{"compound": "tetragonal intermetallic Hf₂Au", "space_group": "I4/mmm", "system": "titanium replacing hafnium, biaxial ε_∥ = -0.75% on (001), doping level 1/18", "method": "DFT-PBEsol", "electronic density of states near the Fermi level (within about 0.4 eV) [states/eV per atom]": 0.501}
{"compound": "MgCdZnO3", "space_group": "P3m1", "system": "(11-20) surface, 8.4 Å film", "method": "HSE06@PBE", "theoretical lowest direct bandgap [eV]": 2.617}
{"compound": "low cristobalite (SiO₂)", "system": "(100) facet, 12.7-Å-thick slab", "method": "revTPSS", "conduction band minimum below the vacuum level [eV]": 4.8, "observed": "SiO2 (amorphous): electron affinity = 0.9 eV (298 K)"}
{"compound": "rhombohedral ZnHgSeTe", "space_group": "R3m", "method": "Stillinger-Weber (force field)", "single-crystal elastic constant C44 [GPa]": 20.04, "Poisson's ratio (Voigt–Reuss–Hill average)": 0.345, "aggregate compressional wave velocity V_P [km/s]": 3.381, "shear sound speed (polycrystalline) [km/s]": 1.643, "Debye temperature from elastic constants [K]": 181.7}
{"compound": "monoclinic CsHSO₄", "method": "HSE06@PBE", "theoretical widest gap in the density of states around E_F [eV]": 7.561, "theoretical energy of the lowest unoccupied state relative to the highest occupied state [eV]": 7.561}
{"compound": "MnP-type NiSi", "system": "(001) facet, 8.3-Å-thick slab", "method": "DFT-PBE", "electronic density of states near the Fermi level (within about 0.2 eV) [states/eV per atom]": 0.480}
{"compound": "triclinic Al₄Sc₄InYN₁₀", "space_group": "P-1", "method": "mBJ", "theoretical bandgap [eV]": 1.9}
{"compound": "triclinic InScSiGeO₇", "space_group": "P1", "system": "neutral interstitial germanium, 33-atom supercell, referenced to the pure elements", "method": "DFT-PBEsol", "ΔE_f [eV]": 3.6}
{"compound": "orthorhombic intermetallic Cu₂Al₃", "space_group": "Immm", "system": "(001) facet, 6.9-Å-thick slab", "method": "DFT-PBEsol", "surface energy σ [J m-2]": 1.0}
{"compound": "orthorhombic titanium zirconium niobium nitride (TiZrNbN₃)", "space_group": "Fmm2", "method": "DFT (LDA)", "electronic density of states near the Fermi level (within about 0.4 eV) [states/eV per atom]": 0.436}
{"compound": "trigonal gold gallium telluride (AuGaTe₂)", "space_group": "P3m1", "method": "DFT-PBE", "lattice parameter along the a axis [Å]": 4.517, "unit cell dimension c [Å]": 7.241}
{"compound": "tetragonal Sc₂S₂Se", "space_group": "I-4m2", "method": "DFT-r2SCAN", "heat of formation [eV per atom]": -1.9}
{"compound": "orthorhombic silver copper sulfide (AgCuS)", "space_group": "Cmcm", "system": "(100) facet, 3.9-Å-thick slab", "method": "DFT-PBE", "theoretical bandgap [eV]": 2.4, "observed": "bulk AgCuS (room-temperature orthorhombic (beta), Cmc21): band gap = 1.25 eV (powder, 300 K, diffuse reflectance)"}
{"compound": "MoVS4", "space_group": "P-6m2", "system": "Fe substituting for V, 1 in 4", "method": "rev-vdW-DF2", "electronic density of states near the Fermi level (within about 0.4 eV) [states/eV per atom]": 0.186, "total spin moment m_s of the cell [μB]": 0.026, "largest local magnetic moment (spin contribution) [μB]": 0.011}
{"compound": "B6P", "space_group": "R-3m", "system": "C substituting for B (next to 5 B and 1 P), 1 in 24", "method": "DFT-PBE", "energy of substitution [eV]": 2.9}
{"compound": "tetragonal niobium arsenide (NbAs)", "space_group": "I4₁md", "method": "DFT-PBE", "remark": "doubtful: it includes the strain energy of another functional's geometry", "heat of formation [eV per atom]": -0.7}
{"compound": "hexagonal copper indium gallium oxide (Cu₂InGaO₄)", "space_group": "P-6m2", "system": "fluorine replacing oxygen (site 4 of 4), 1 out of 24", "method": "DFT-r2SCAN", "theoretical energy of the lowest unoccupied state relative to the highest occupied state [eV]": 0.000}
{"compound": "monoclinic intermetallic PtPdCu₂", "space_group": "C2/m", "system": "(010) facet, 5.5-Å-thick slab", "method": "EAM (force field)", "surface energy σ [J m-2]": 2.2}
{"compound": "tetragonal intermetallic CoAl₆", "space_group": "I4/mmm", "system": "(100) facet, 7.0-Å-thick slab", "method": "DFT-PBEsol", "surface energy σ [J m-2]": 1.6}
{"compound": "Co2Al5", "space_group": "P63/mmc", "system": "Zn substituting for Al (next to 10 Al and 3 Co), 1 in 20", "method": "DFT-r2SCAN", "lattice parameter along the a axis [Å]": 7.598, "unit cell dimension c [Å]": 7.518, "mean dopant–neighbour distance over the 13 closest atoms [Å]": 2.785, "relative change in volume per atom [%]": -0.208}
{"compound": "L12 Pt₃Mn", "space_group": "Pm-3m", "method": "DFT-PBEsol", "lattice parameter along the a axis [Å]": 3.873, "crystallographic density D_x [g/cc]": 18.30, "mean nearest-neighbour distance [Å]": 2.739, "minimum interatomic distance [Å]": 2.739, "observed": "a = 3.9 Å (cP4)"}
{"compound": "tetragonal iron boride (Fe₂B)", "space_group": "I4/mcm", "system": "(101) facet, 8.0-Å-thick slab", "method": "DFT-r2SCAN", "electronic density of states near the Fermi level (within about 0.2 eV) [states/eV per atom]": 0.431, "DOS spin polarization near E_F [%]": -31.82, "largest local magnetic moment (spin contribution) [μB]": 2.684}
{"compound": "B1 ZnO", "system": "neutral zinc vacancy defect, 32-atom supercell", "method": "WC", "total spin moment m_s of the cell [μB]": 1.997, "largest local magnetic moment (spin contribution) [μB]": 0.146}
{"compound": "orthorhombic tungsten molybdenum silicide (W₃MoSi₈)", "space_group": "Cmmm", "method": "DFT-PBE", "lattice parameter along the a axis [Å]": 4.563, "lattice parameter b [Å]": 7.866, "unit cell dimension c [Å]": 9.127}
{"compound": "LiSbTe2", "space_group": "R-3m", "system": "(11-20) surface, 4.3 Å film", "method": "PET-OMAD-S (machine-learned potential)", "surface energy σ [J m-2]": 0.2}
{"compound": "rhombohedral scandium aluminum bismuth oxide (Sc₂AlBiO₆)", "space_group": "R3", "method": "MACE-MPA-0 (machine-learned potential)", "heat of formation [eV per atom]": -2.9}
{"compound": "GeTiO3", "space_group": "R-3", "method": "MACE-MPA-0 (machine-learned potential)", "remark": "doubtful: it includes the strain energy of another functional's geometry", "heat of formation [eV per atom]": -2.4}
{"compound": "monoclinic intermetallic RuCo₂", "space_group": "C2/m", "system": "(001) facet, 11.4-Å-thick slab", "method": "DFT-r2SCAN", "remark": "doubtful: it includes the strain energy of another functional's geometry", "surface energy σ [J m-2]": 3.0}
{"compound": "trigonal GaIn₂As₂Sb", "space_group": "P3m1", "system": "neutral indium vacancy defect (next to 4 As), 24-atom supercell", "method": "PBE+D3(BJ)", "electronic density of states near the Fermi level (within about 0.4 eV) [states/eV per atom]": 0.350}
{"compound": "rhombohedral Ca₂NI", "space_group": "R-3m", "system": "(11-20) facet, 7.5-Å-thick slab", "method": "DFT-PBE", "theoretical lowest direct bandgap [eV]": 1.371}
{"compound": "monoclinic InAl₅SbAs₄P", "space_group": "Cm", "method": "DFT-PBEsol", "crystallographic density D_x [g/cc]": 4.027, "mean nearest-neighbour distance [Å]": 2.450, "lattice parameter along the a axis [Å]": 7.043, "lattice parameter b [Å]": 12.24, "unit cell dimension c [Å]": 6.719, "interaxial angle β in the conventional cell [degrees]": 90.16}
{"compound": "B1 LiH", "system": "(110) facet, 14.1-Å-thick slab", "method": "PET-OMat-S (machine-learned potential)", "surface energy σ [J m-2]": 0.7}